{"compound": "Bi13O12Cl15", "space_group": "P-1", "system": "no spin", "method": "r2SCAN+rVV10", "volume [Å³/atom]": 21.5}
{"compound": "CsLuCdTe₃", "space_group": "#63", "method": "PBE", "volume [Å³/atom]": 38.4, "experimental value": "volume = 36.40 Å³/atom (293 K, diffraction)"}